Simulation summary

Rb2Ni3Te4 (Fmmm)
functional: HSE
theoretical smallest direct band-gap energy E_g,dir: 1.52 eV

Cs2LiBi (Cmcm)
functional: HSE
theoretical smallest direct band-gap energy E_g,dir: 1.14 eV

Li7ONTe (Ima2)
functional: HSE
theoretical smallest direct band-gap energy E_g,dir: 3.75 eV
theoretical band gap including spin-orbit coupling: 3.67 eV

TaI3Br2 (P-1)
functional: HSE
theoretical smallest direct band-gap energy E_g,dir: 2.08 eV

MnC2O5 (C2)
functional: GGA-PBE
theoretical smallest direct band-gap energy E_g,dir: 2.94 eV

Cs2Sn2S5 (I-42m)
functional: HSE
theoretical smallest direct band-gap energy E_g,dir: 2.80 eV

silver tetrachloroaurate (P21/c)
functional: HSE
theoretical smallest direct band-gap energy E_g,dir: 1.65 eV

Rb2Ag2HfSe4 (C222)
functional: HSE
theoretical smallest direct band-gap energy E_g,dir: 3.00 eV

Cu2FeCrO4 (P2/m)
functional: r²SCAN+U
theoretical smallest direct band-gap energy E_g,dir: 1.07 eV

LiFe2OF5 (Cm)
functional: PBE+U
theoretical smallest direct band-gap energy E_g,dir: 2.68 eV

BaAuSeF (Cmme)
functional: HSE
theoretical smallest direct band-gap energy E_g,dir: 2.38 eV
density: 7.51 g cm⁻³

NaCu2InI6 (Pm)
functional: HSE
theoretical smallest direct band-gap energy E_g,dir: 0.59 eV

Cs2NaGaH6 (Fm-3m)
functional: GGA-PBEsol
theoretical smallest direct band-gap energy E_g,dir: 1.55 eV

BaU2O7 (I41/amd)
functional: r²SCAN+U
theoretical smallest direct band-gap energy E_g,dir: 2.66 eV

InSnCl3 (P63mc)
functional: HSE
theoretical smallest direct band-gap energy E_g,dir: 3.51 eV

K2SiN2 (Ibam)
functional: HSE
theoretical smallest direct band-gap energy E_g,dir: 3.35 eV
density: 2.67 g cm⁻³
energy relative to competing phases: 56 meV/atom

KCu3Cd(CN)6 (P312)
functional: r²SCAN
theoretical smallest direct band-gap energy E_g,dir: 2.29 eV

Tl2ScInSe4 (I-42m)
functional: HSE
theoretical smallest direct band-gap energy E_g,dir: 1.39 eV

lithium orthoantimonate (C2/m)
functional: HSE
theoretical smallest direct band-gap energy E_g,dir: 4.58 eV

HfSnO4 (Pnc2)
functional: r²SCANh
theoretical smallest direct band-gap energy E_g,dir: 4.71 eV
density: 8.35 g cm⁻³
energy relative to competing phases: 37 meV/atom

Cs2MgSi4 (I222)
functional: HSE
theoretical smallest direct band-gap energy E_g,dir: 2.13 eV

Cs2SnI2Br4 (Imm2)
functional: HSE
theoretical smallest direct band-gap energy E_g,dir: 1.37 eV
lab value: Cs2SnI2Br4 (alloy, Fm-3m): band gap = 1.63 eV (film, from diffuse reflectance spectra)

Ba3SiO3 (P4/nbm)
functional: r²SCAN
theoretical smallest direct band-gap energy E_g,dir: 0.87 eV

KBaTaS4 (I-4)
functional: HSE
theoretical smallest direct band-gap energy E_g,dir: 3.13 eV

Pb2HgCl6 (P-1)
functional: HSE
theoretical smallest direct band-gap energy E_g,dir: 4.09 eV

RhNbI7 (C2/m)
functional: HSE
theoretical smallest direct band-gap energy E_g,dir: 1.11 eV

Cu3HfTe3I (R3m)
functional: HSE
theoretical smallest direct band-gap energy E_g,dir: 2.26 eV

ZnGe5As2 (P2)
functional: HSE
theoretical smallest direct band-gap energy E_g,dir: 0.66 eV

Rb2CaPbBr6 (C2/m)
functional: HSE
theoretical smallest direct band-gap energy E_g,dir: 4.11 eV

CoPO4 (Cmcm)
functional: r²SCAN+U
theoretical smallest direct band-gap energy E_g,dir: 1.54 eV

ordered In0.5Al0.5P (Cm)
functional: r²SCANh
theoretical smallest direct band-gap energy E_g,dir: 2.64 eV
density: 3.71 g cm⁻³
energy relative to competing phases: 7 meV/atom
lab value: In0.5Al0.5P (zincblende random alloy, F-43m): smallest direct gap = 2.6 eV (film, low-temperature optical absorption)

perovskite potassium nickel trifluoride
functional: HSE
theoretical smallest direct band-gap energy E_g,dir: 6.21 eV
lab value: band gap = 6.2 eV (cubic perovskite, approximate value)